DFT results

Q: What does HSE give for La3SnO in No. 221?
A: The electronic density of states near the Fermi level (within about 0.2 eV) is 0.753 states/eV per atom.

Q: What does AFQMC give for Sr2AuBi in No. 225?
A: The atomisation energy per atom is 3.260 eV atom⁻¹.

Measurements on InN (F-43m) find a highest zone-centre phonon of 457 cm⁻¹ (film, Raman scattering).
Q: What does rev-vdW-DF2 give for wurtzite InN in P63mc (+3% shear strain between [1-100] and [0001]) (remark: without LO-TO splitting)?
A: The highest Γ-point phonon frequency is 559 cm-1.

Q: What does AM05 give for NbPdAl in No. 107?
A: The electronic density of states near the Fermi level (within about 0.2 eV) is 0.335 states/eV per atom and the average electron speed at the Fermi level is 5.098 10⁵ m/s.

Task: estimate the DFT-LDA result for ZrSn2Te6 in P-31m.
Answer: electronic density of states near the Fermi level (within about 0.2 eV) 0.821 states/eV per atom

Task: estimate the r²SCAN result for Ag4Pt2InAl in No. 187.
Answer: calculated band gap Eg 0.00 eV

Q: What does GGA-PBEsol give for In2GaBi3 in No. 119 (remark: metallic, and in good metals electrons carry most of the heat; the lattice part leaves out scattering by electrons, so may be too high)?
A: The lowest zone-centre optic mode frequency (negative when imaginary) is 22.91 cm-1, the Tr(κL)/3 at room temperature is 3.043 W/m·K, the phonon thermal conductivity perpendicular to the c-axis at room temperature is 3.277 W/m·K, the lattice thermal conductivity parallel to c (300 K) is 2.575 W/m·K and the average κL at room temperature (isotopically pure) is 3.047 W/m·K.

Task: estimate the GGA-PBEsol result for CdHgSe2 in No. 8 (+1.5% biaxial strain parallel to (001)) (remark: without LO-TO splitting).
Answer: highest Γ-point phonon frequency 178 cm-1

Q: What does HSE give for CsMgN3O6 in R3?
A: The calculated Eg (direct) is 4.800 eV, the G_Hill is 14.87 GPa, the aggregate Young's modulus Y (VRH) is 37.86 GPa, the second-order elastic constant C11 is 46.55 GPa, the second-order elastic constant C12 is 15.06 GPa and the second-order elastic constant C13 is 17.30 GPa.

Task: estimate the SCAN result for SrCaAg4S4 in C2/m.
Answer: reciprocal of the direction-averaged inverse hole effective mass 0.477 m_e

Task: estimate the HSE result for SnGeS4 in No. 4.
Answer: max. Γ phonon freq. (computed cell) 434.7 cm-1 and energy of mixing ΔE_mix (reference states: SnS2 and GeS2, both in space group P21) -14.16 meV per atom

Q: What does PET-MAD-S 1.6 (machine-learned potential) give for SrAgSi in No. 194?
A: The bulk modulus B is 55 GPa.

Task: estimate the HSE result for EuMgZnAl in F-43m (at 1.5 GPa).
Answer: lowest zone-centre optic mode frequency (negative when imaginary) 116.0 cm-1

Task: estimate the HSE06+BSE result for YAg2GaS4 in No. 82.
Answer: refractive index at λ = 589 nm from the Bethe–Salpeter equation 2.681

Q: What does r²SCAN give for ZnHg3Se4 in No. 215?
A: The energy of mixing ΔE_mix (reference states: ZnSe and HgSe, both in space group F-43m) is 11.62 meV per atom.

Q: What does N12 give for Be2Au in Fd-3m?
A: The calculated band gap Eg is 0.00 eV.

Q: What does vdW-DF3-opt1 give for Al3PAs2 in No. 119?
A: The lowest zone-centre optic mode frequency (negative when imaginary) is 91.22 cm-1.

Q: What does DFT-LDA give for lonsdaleite germanium (+1% [1-100] uniaxial strain)?
A: The ΔE vs. the undeformed cell is 0.917 meV per atom and the σ_uniaxial (tensile > 0) is 1.260 GPa.

Task: estimate the DFT-LDA result for Pb4HgS5 in No. 166.
Answer: reciprocal of the direction-averaged inverse hole effective mass 0.335 m_e

Task: estimate the GGA-PBEsol result for CdZn3S2Se2 in R3m.
Answer: average electron effective mass 0.11 m_e

In experiments on YPd2Sn (Fm-3m) at ambient pressure, the volume is 18.96 Å³/atom (diffraction).
Task: estimate the r²SCAN+SOC result for Heusler YPd2Sn (at a pressure of 2.5 GPa).
Answer: mean atomic volume 18.8 Å³/atom

Q: What does SCAN give for titanium in No. 191 (+1.5% [0001] uniaxial strain)?
A: The electronic density of states near the Fermi level (within about 0.2 eV) is 0.869 states/eV per atom, the average electron speed at the Fermi level is 2.371 10⁵ m/s, the ΔE vs. the undeformed cell is 2.397 meV per atom and the σ_uniaxial (tensile > 0) is 3.638 GPa.

Task: estimate the MS-PBEl result for In3Ir2Ag in P4/mmm.
Answer: electronic density of states near the Fermi level (within about 0.2 eV) 0.343 states/eV per atom

Q: What does HSE12 give for LaAuSO2 in No. 4 (-3.6% biaxial strain parallel to (001))?
A: The calculated Eg (direct) is 3.027 eV, the ΔE vs. the undeformed cell is 16.76 meV per atom and the average of the two in-plane principal stresses (tension taken as positive) is -3.804 GPa.